DFT results

* ordered Si0.5Ge0.5 (No. 156): GGA-PBE cell length a 3.962 Å, c 9.710 Å, ρ 3.802 g cm⁻³, mean nearest-neighbour distance 2.417 Å
* Ta2Nb2C3Si (R3m): LDA cell length a 3.105 Å, c 35.38 Å, ρ 10.32 g cm⁻³, mean nearest-neighbour distance 2.244 Å, minimum distance from Si to its nearest neighbors 2.778 Å, first-shell Si bond distance (max.) 3.105 Å
* orthorhombic NiGe: GGA-PBE cell length a 5.393 Å, b 3.486 Å, c 5.842 Å, ρ 7.944 g cm⁻³, mean nearest-neighbour distance 2.353 Å; vs experiment: a = 5.4, b = 3.45, c = 5.85 Å (powder, X-ray diffraction, on the paper's own axes)
* Ta3Mo3ZnGe (R3), +2.4% uniaxial strain along [0001]: GGA-PBE cell length a 7.107 Å, c 8.968 Å, ρ 12.30 g cm⁻³, mean nearest-neighbour distance 2.589 Å, minimum distance from Mo to its nearest neighbors 2.517 Å, first-shell Mo bond distance (max.) 3.163 Å
* HfTi5N6 (No. 12): LDA cell length a 9.918 Å, b 2.998 Å, c 8.467 Å, ρ 7.319 g cm⁻³, mean nearest-neighbour distance 2.078 Å, lattice angle β of the conventional cell 115.2 degrees
* ScPb2SbO6 (No. 123), at 4 GPa: GGA-PBE cell length a 5.733 Å, c 4.083 Å, ρ 8.378 g cm⁻³, mean nearest-neighbour distance 2.164 Å, minimum distance from Sb to its nearest neighbors 1.957 Å, first-shell Sb bond distance (max.) 2.041 Å
* Sr2NbTiO6 (P4/mmm), at 8 GPa: GGA-PBEsol cell length a 3.908 Å, c 7.812 Å, ρ 5.734 g cm⁻³, mean nearest-neighbour distance 2.092 Å, minimum distance from O to its nearest neighbors 1.933 Å, first-shell O bond distance (max.) 1.973 Å
* vacancy-ordered double perovskite Cs2WCl6: GGA-PBEsol (remark: doubtful) cell length a 10.21 Å; vs experiment: a = 10.245 Å (293 K, diffraction)
* BaNiBi (No. 62): GGA-PBE cell length a 8.375 Å, b 4.961 Å, c 7.758 Å
* Al2PAs (R3m), -1% biaxial strain in the (0001) plane: GGA-PBEsol cell length a 3.902 Å, c 19.42 Å, ρ 3.109 g cm⁻³, mean nearest-neighbour distance 2.385 Å, minimum distance from As to its nearest neighbors 2.420 Å, first-shell As bond distance (max.) 2.454 Å
* Ta2NbN3 (No. 189): GGA-PBE cell length a 5.233 Å, c 2.918 Å, ρ 11.92 g cm⁻³, mean nearest-neighbour distance 2.098 Å
* LuScSi2O7 (No. 5), -3% isotropic strain within the (001) plane: GGA-PBEsol cell length a 6.397 Å, b 8.358 Å, c 4.834 Å, ρ 5.082 g cm⁻³, mean nearest-neighbour distance 1.715 Å, minimum distance from Si to its nearest neighbors 1.620 Å
* ZnSnO3 (No. 155): GGA-PBEsol cell length a 5.278 Å, c 14.22 Å, ρ 6.740 g cm⁻³, mean nearest-neighbour distance 2.033 Å, minimum distance from Sn to its nearest neighbors 2.041 Å, first-shell Sn bond distance (max.) 2.143 Å
* Ba3Hf2SnO9 (P4/mmm), at 4 GPa: r²SCAN cell length a 4.129 Å, c 12.34 Å, ρ 8.146 g cm⁻³, mean nearest-neighbour distance 2.228 Å, average Hf-site bond length (6 nearest neighbors) 2.064 Å
* AlBNAs (No. 160), -0.75% isotropic strain within the (0001) plane: GGA-PBEsol cell length a 3.227 Å, c 16.29 Å, ρ 4.298 g cm⁻³, mean nearest-neighbour distance 1.785 Å, minimum distance from N to its nearest neighbors 1.581 Å, first-shell N bond distance (max.) 1.581 Å
* GdCoB4 (Pbam): PBE+U cell length a 5.930 Å, b 11.49 Å, c 3.417 Å
* Sr2Br3I (P-6m2): LDA cell length a 5.140 Å, c 11.91 Å, ρ 3.303 g cm⁻³, mean nearest-neighbour distance 2.936 Å, minimum distance from Br to its nearest neighbors 2.865 Å, first-shell Br bond distance (max.) 2.967 Å
* KBBF (KBe2BO3F2), -0.75% isotropic strain within the (0001) plane: GGA-PBE cell length a 4.425 Å, c 19.65 Å, ρ 2.301 g cm⁻³, mean nearest-neighbour distance 1.609 Å, minimum distance from Be to its nearest neighbors 1.547 Å, first-shell Be bond distance (max.) 1.636 Å; vs experiment: unstrained KBe2BO3F2 (R32): a = 4.427, c = 18.744 Å, density 2.4 g/cm³ (single crystal)
* Cu2InGaO4 (P-3m1): GGA-PBE cell length a 3.190 Å, c 11.68 Å, ρ 6.064 g cm⁻³, mean nearest-neighbour distance 1.927 Å
* CoNi2Si6 (I4/mmm), at 3 GPa: GGA-PBEsol cell length a 3.764 Å, c 15.90 Å, ρ 5.083 g cm⁻³, mean nearest-neighbour distance 2.289 Å, minimum distance from Co to its nearest neighbors 2.286 Å, first-shell Co bond distance (max.) 2.286 Å
* SrFe2F7 (No. 5): PBE+U cell length a 11.04 Å, b 10.24 Å, c 5.536 Å, lattice angle β of the conventional cell 119.6 degrees
* ZnHfO3 (No. 161): GGA-PBEsol cell length a 5.264 Å, c 14.27 Å, ρ 8.492 g cm⁻³, mean nearest-neighbour distance 2.003 Å, minimum distance from Zn to its nearest neighbors 1.994 Å, first-shell Zn bond distance (max.) 1.994 Å
* TaHf3N4 (No. 166), at 1.5 GPa: r²SCAN cell length a 3.176 Å, c 30.95 Å, ρ 14.23 g cm⁻³, mean nearest-neighbour distance 2.237 Å
* FeB-type LaSi (No. 62): r²SCAN cell length a 8.493 Å, b 4.008 Å, c 6.071 Å, ρ 5.367 g cm⁻³, mean nearest-neighbour distance 2.834 Å; vs experiment: a = 8.38, b = 3.99, c = 6.02 Å (diffraction, on the paper's own axes), density 5.43 g/cm³ (X-ray)
* ZrWSiN (No. 160): LDA cell length a 3.169 Å, c 18.93 Å, ρ 9.594 g cm⁻³, mean nearest-neighbour distance 2.255 Å, minimum distance from Si to its nearest neighbors 2.606 Å, first-shell Si bond distance (max.) 2.845 Å
* AlP2N3 (No. 12): rev-vdW-DF2 cell length a 13.66 Å, b 3.156 Å, c 8.030 Å, ρ 2.971 g cm⁻³, mean nearest-neighbour distance 1.718 Å, lattice angle β of the conventional cell 122.3 degrees
* CoPtPdNi (No. 65), uniaxial [001] strain of +0.5%: GGA-PBE cell length a 7.485 Å, b 10.67 Å, c 2.697 Å, ρ 12.92 g cm⁻³, mean nearest-neighbour distance 2.567 Å, minimum distance from Pd to its nearest neighbors 2.574 Å
* CoCu3Al3 (No. 160), +2.4% isotropic strain within the (0001) plane: GGA-PBEsol cell length a 2.758 Å, c 41.62 Å, ρ 6.005 g cm⁻³, mean nearest-neighbour distance 2.509 Å, minimum distance from Cu to its nearest neighbors 2.536 Å, first-shell Cu bond distance (max.) 2.758 Å
* V2CoNiSi8 (R3m), -1% biaxial strain in the (0001) plane: GGA-PBE cell length a 3.614 Å, c 44.22 Å, ρ 4.425 g cm⁻³, mean nearest-neighbour distance 2.349 Å, minimum distance from V to its nearest neighbors 2.489 Å, first-shell V bond distance (max.) 2.705 Å
* GaNbS4 (No. 10), -1% isotropic strain within the (100) plane: PBE+D3(BJ) cell length a 5.543 Å, b 3.387 Å, c 6.119 Å, ρ 4.208 g cm⁻³, mean nearest-neighbour distance 2.406 Å, minimum distance from Ga to its nearest neighbors 2.379 Å
* ordered InCl0.5I0.5 (No. 38): rev-vdW-DF2 cell length a 4.687 Å, b 4.675 Å, c 12.30 Å, ρ 4.831 g cm⁻³, mean nearest-neighbour distance 3.017 Å
* ScAuGa (P63mc), -0.8% biaxial strain in the (0001) plane: GGA-PBE cell length a 4.415 Å, c 6.582 Å, ρ 9.316 g cm⁻³, mean nearest-neighbour distance 2.693 Å, minimum distance from Ga to its nearest neighbors 2.566 Å, first-shell Ga bond distance (max.) 2.566 Å